First-principles data

r2SCAN+rVV10 run on Fe2Pt3Ni3 (space group Pmm2, no. 25) finished: density of electronic states g(E) within roughly 0.4 eV on either side of the Fermi level = 0.582 states/eV per atom, spin polarization near the Fermi level = -50.91 %, highest spin magnetic moment among all atomic sites = 3.366 Bohr magnetons
r2SCAN run on Co2AgCu (space group Cm, no. 8) finished: net spin moment = 0.9 μ_B/atom
r2SCAN run on MoSiC2 (space group P63mc, no. 186) finished: density of electronic states g(E) within roughly 0.2 eV on either side of the Fermi level = 0.305 states/eV per atom, polycrystalline shear modulus in the Voigt-Reuss-Hill approximation = 109.8 GPa, Hill Young's modulus EH = 283.2 GPa, single-crystal elastic constant C11 = 386.2 GPa, single-crystal elastic constant C12 = 157.9 GPa, single-crystal elastic constant C13 = 118.0 GPa
r2SCAN run on PtAu (space group P4/mmm, no. 123) finished: volumetric mass density = 19.94 g cm⁻³, mean distance to the closest neighbouring atom = 2.827 Å, mean interatomic distance between platinum and its 12 nearest neighbouring atoms = 2.848 Å, mean interatomic distance between gold and its 12 nearest neighbouring atoms = 2.848 Å
PET-OMat-S (machine-learned potential) run on HfSeTe (space group P3m1), sheet, 1 layer (remark: doubtful: it includes the strain energy of another functional's geometry) finished: ΔEf = -1.1 eV/atom
HSE06 run on MnPS3 (space group C2/m) finished: calculated width of the largest electronic gap close to EF = 2.776 eV, calculated occupied-unoccupied gap = 2.776 eV, highest spin magnetic moment among all atomic sites = 4.389 Bohr magnetons [measured: band gap = 3.0 eV, ordered moment = 4.43 μB (monoclinic layered, antiferromagnetic, for Mn, neutron powder diffraction)]
PBEsol run on FeSi-type RuSi (space group P213), Ga substituting for Si, 1 in 16 finished: substitution energy E_sub = 0.9 eV
PBEsol run on Pt2Mo-type VNi2, (001) face, 11.3 Å thick film finished: mean distance to the closest neighbouring atom = 2.474 Å, vertical distance between the film's topmost and bottommost nuclei = 9.903 Å, shortest interatomic distance = 2.471 Å